DFT results

RbPd4S2 (Cmmm, orthorhombic); r2SCAN; bulk elastic modulus 54 GPa
Ti6IrZn (Pm-3, cubic); r2SCAN; bulk elastic modulus 144 GPa
Nb2NiP (P21/m, monoclinic); r2SCAN; bulk elastic modulus 226 GPa
Pd2Se3 (Cmcm, orthorhombic); r²SCAN+rVV10; bulk elastic modulus 34 GPa
La5B4N9 (Pbcm, orthorhombic); r2SCAN; bulk elastic modulus 133 GPa
Nd2Ni2In (P4/mbm, tetragonal); r2SCAN; bulk elastic modulus 77 GPa
half-Heusler HfIrSb; r2SCAN; bulk elastic modulus 169 GPa
rock-salt ThN (Fm-3m); r2SCAN; bulk elastic modulus 187 GPa; vs experimental value: bulk modulus = 175 GPa (high-pressure X-ray diffraction)